{"formula": "tetragonal digallium pentatelluride (Ga2Te5)", "sg": "I4/m", "case": "under +3.38% shear between [001] and [100]", "xc": "r2SCAN meta-GGA", "calculated bandgap [eV]": 1.28, "measured": "Ga2Te5 (I4/m): smallest direct gap 1.36 eV (film, optical absorption corrected for scattering)"}
{"formula": "monoclinic Pt2S8SnTi", "sg": "C2/m", "xc": "HSE06 hybrid DFT", "calculated smallest valence-to-conduction band gap at the same k-point [eV]": 1.480}
{"formula": "In3Al2N2As3", "sg": "R3m", "case": "+2.4% biaxial strain in the (0001) plane, other dimensions held", "xc": "r2SCAN meta-GGA", "electronic DOS in a window of about ±0.2 eV centered on the Fermi energy [states/eV per atom]": 0.070, "ΔE vs. the undeformed cell [meV atom⁻¹]": 13.25, "average in-plane stress (σxx + σyy)/2 (tensile > 0) [GPa]": 4.179}
{"formula": "trigonal InSb5Te9", "sg": "P3m1", "xc": "rVV10", "C11 [GPa]": 58.85, "C12 [GPa]": 30.42, "C13 [GPa]": 24.78, "C33 [GPa]": 42.25, "C44 [GPa]": 0.63}
{"formula": "orthorhombic Ag2S4SnSr", "sg": "I222", "case": "-0.8% uniaxial deformation along [010]", "xc": "BLYP", "calculated bandgap [eV]": 0.47}
{"formula": "triclinic C14H4S12", "sg": "P-1", "case": "+2.4% biaxial (010) strain at constant perpendicular cell length", "xc": "N12-SX", "calculated smallest valence-to-conduction band gap at the same k-point [eV]": 2.181}
{"formula": "dimorphite (tetraarsenic trisulfide)", "sg": "Pnma", "case": "external pressure of 1 GPa", "xc": "N12", "directional harmonic mean hole mass ⟨1/mh*⟩⁻¹ [m0]": 1.986}
{"formula": "monoclinic Ba2BiO6Ta", "case": "-1.5% uniaxial deformation along [010]", "xc": "HSE06 hybrid DFT", "average volume per atom [Å^3/atom]": 15.6}
{"formula": "TiNbSn2As2", "sg": "P4mm", "case": "+3% biaxial strain in the (001) plane", "xc": "GGA-PBEsol", "electronic DOS in a window of about ±0.2 eV centered on the Fermi energy [states/eV per atom]": 0.421, "ΔE vs. the undeformed cell [meV atom⁻¹]": 26.09, "average in-plane stress (σxx + σyy)/2 (tensile > 0) [GPa]": 6.673}
{"formula": "tetragonal Al4As3InN2", "sg": "I-4m2", "xc": "SevenNet-0 (machine-learned potential)", "remark": "doubtful: it relaxed to a cell whose proportions differ from the given one's by over 8%; without LO-TO splitting", "highest Γ-point phonon frequency [cm⁻¹]": 500}
{"formula": "plutonium triiodide (PuI3)", "case": "free-standing 2D crystal", "xc": "GGA-PBEsol", "net spin moment [μB/atom]": 1.25}
{"formula": "Zr5W2", "sg": "R-3m", "xc": "r2SCAN meta-GGA", "average volume per atom [Å^3/atom]": 20.7}
{"formula": "tetragonal BiFeO4", "sg": "I4_1/a", "case": "external pressure of 6 GPa", "xc": "vdW-DF-cx", "net spin moment [μB/atom]": 0.50}
{"formula": "tetragonal EuPRu2Si", "sg": "I4mm", "xc": "r2SCAN meta-GGA", "average volume per atom [Å^3/atom]": 16.9}
{"formula": "rhombohedral MgPb2S5Sn2", "sg": "R3m", "xc": "revTPSS", "calculated bandgap [eV]": 0.00}
{"formula": "monoclinic C4H3N3", "sg": "Pc", "case": "external pressure of 3 GPa", "xc": "r2SCAN+D3(BJ)", "calculated smallest valence-to-conduction band gap at the same k-point [eV]": 4.555}
{"formula": "orthorhombic AuCaNSr", "sg": "Cmcm", "xc": "SevenNet-l3i5 (machine-learned potential)", "average volume per atom [Å^3/atom]": 22.2}
{"formula": "hexagonal CoNiPt2", "sg": "P-6m2", "xc": "HSE06 hybrid DFT", "average volume per atom [Å^3/atom]": 14.0}
{"formula": "monoclinic Al2N4SnZn", "sg": "Cm", "xc": "WC", "remark": "doubtful: it includes the strain energy of another functional's geometry", "E_form [eV/atom]": -0.86}
{"formula": "tetragonal Ba2H2S", "sg": "I4/mmm", "case": "at the lattice parameters of Ra2SH2", "xc": "r2SCAN meta-GGA", "strong-absorption edge at α = 10 × 10⁴ cm⁻¹ [eV]": 3.525, "reflectance (589 nm) [%]": 14.62, "real refractive index (589 nm)": 2.238, "k at 589 nm": 0.000, "real refractive index (193 nm)": 1.603, "k at 193 nm": 1.506}
{"formula": "monoclinic AsAuSe4", "sg": "C2/c", "xc": "r2SCAN meta-GGA", "E_form [eV/atom]": 0.01}
{"formula": "tetragonal Al12CoPt3", "sg": "P4/mmm", "case": "-2.25% isotropic strain within the (001) plane", "xc": "PET-MAD-S 1.6 (machine-learned potential)", "ΔE vs. the undeformed cell [meV atom⁻¹]": 11.70, "average in-plane stress (σxx + σyy)/2 (tensile > 0) [GPa]": -6.176}
{"formula": "rhombohedral ordered WTe0.25S1.75", "sg": "R3m", "xc": "r2SCAN0", "calculated smallest valence-to-conduction band gap at the same k-point [eV]": 2.875}
{"formula": "Ag2In2STe3", "sg": "C2", "xc": "MACE-MPA-0 (machine-learned potential)", "remark": "without LO-TO splitting", "highest Γ-point phonon frequency [cm⁻¹]": 267}
{"formula": "CdHg3S4", "sg": "P-43m", "xc": "TM", "remark": "doubtful: the gap is so narrow that the bands may be crossed or inverted", "calculated bandgap [eV]": 0.02}
{"formula": "trigonal AlSi2Y", "sg": "P-3m1", "xc": "r2SCAN+SOC", "electronic DOS in a window of about ±0.2 eV centered on the Fermi energy [states/eV per atom]": 0.247}
{"formula": "orthorhombic BaLaNO", "sg": "Pca2_1", "xc": "r2SCAN meta-GGA", "effective mass of electrons [m0]": 0.45}
{"formula": "rhombohedral Al3CuNi3", "sg": "R3m", "xc": "SevenNet-0 (machine-learned potential)", "modulus of rigidity (Hill average) [GPa]": 46.51, "isotropic Young's modulus in the Voigt–Reuss–Hill (VRH) scheme [GPa]": 126.2, "C11 [GPa]": 206.7, "C12 [GPa]": 123.4, "C13 [GPa]": 100.2, "C33 [GPa]": 262.4}
{"formula": "hexagonal GeLaNi", "sg": "P6_3/mmc", "xc": "GGA-PBEsol", "average volume per atom [Å^3/atom]": 20.5}
{"formula": "cubic GaMgPd2", "sg": "Fm-3m", "xc": "r2SCAN meta-GGA", "bulk modulus [GPa]": 135}
{"formula": "PtZn2Ga", "sg": "P63/mmc", "xc": "mTASK", "remark": "doubtful: the k-mesh, or the interpolation on it, may be too coarse", "electronic DOS in a window of about ±0.2 eV centered on the Fermi energy [states/eV per atom]": 0.197}
{"formula": "BeCdSnO4", "sg": "P-421m", "xc": "r2SCAN+rVV10", "remark": "doubtful: it includes the strain energy of another functional's geometry", "energy relative to the I-4 ordering [meV atom⁻¹]": 129.2}